Simulation summary

YCuP2 in I-4m2
functional: optB88-vdW
remark: without LO-TO splitting
top zone-centre optical mode: 406 1/cm

tetragonal Na3BiS4 in #121, at the lattice parameters of Ag3BiS4
functional: r2SCAN meta-GGA
remark: without LO-TO splitting
top zone-centre optical mode: 364 1/cm

MgLa2GeO6 in R-3, at 5 GPa
functional: PBE0
remark: without LO-TO splitting
top zone-centre optical mode: 766 1/cm

orthorhombic ordered YSb0.2As0.8 in #71
functional: SevenNet-0 (machine-learned potential)
remark: without LO-TO splitting
top zone-centre optical mode: 183 1/cm

monoclinic Cs2AuCuSe2 in #12
functional: r2SCAN meta-GGA
remark: without LO-TO splitting
top zone-centre optical mode: 307 1/cm

trigonal SrCoO6Cl in #149
functional: PET-OMat-S (machine-learned potential)
remark: without LO-TO splitting
top zone-centre optical mode: 712 1/cm

rhombohedral Nb3W2Mo2 in #166
functional: PET-OMAD-S (machine-learned potential)
remark: without LO-TO splitting
top zone-centre optical mode: 237 1/cm

tetragonal AuIn3Sb2Te2 in #115, at the lattice parameters of AgIn3Sb2Te2
functional: r2SCAN meta-GGA
remark: without LO-TO splitting
top zone-centre optical mode: 178 1/cm

hexagonal TlBr2I in #194
functional: MACE-MPA-0 (machine-learned potential)
remark: doubtful: it relaxed to a cell whose proportions differ from the given one's by over 8%; without LO-TO splitting
top zone-centre optical mode: 221 1/cm

monoclinic ZrMo2Se8 in #12
functional: HSE06+D3(BJ)
remark: without LO-TO splitting
top zone-centre optical mode: 358 1/cm

MgO in R3m
functional: DFT (PBEsol)
remark: without LO-TO splitting
top zone-centre optical mode: 602 1/cm
experiment: MgO (rocksalt, Fm-3m): highest zone-centre phonon = 396.5 cm⁻¹ (single crystal, 295 K, infrared reflectance)

Ca4AuZn in P4/mmm
functional: DFT (PBEsol)
remark: without LO-TO splitting
top zone-centre optical mode: 194 1/cm

Ti2BC in Amm2
functional: r2SCAN meta-GGA
remark: without LO-TO splitting
top zone-centre optical mode: 670 1/cm

rhombohedral InGa4P3Sb2 in #160, +1.5% biaxial strain parallel to (0001)
functional: PET-OMAD-S+D3(BJ) (machine-learned potential)
remark: without LO-TO splitting
top zone-centre optical mode: 359 1/cm

rhombohedral NaAuH2 in #166
functional: PET-MAD-S 1.6 (machine-learned potential)
remark: without LO-TO splitting
top zone-centre optical mode: 2118 1/cm

RbInBr6 in P1
functional: r2SCAN meta-GGA
remark: without LO-TO splitting
top zone-centre optical mode: 239 1/cm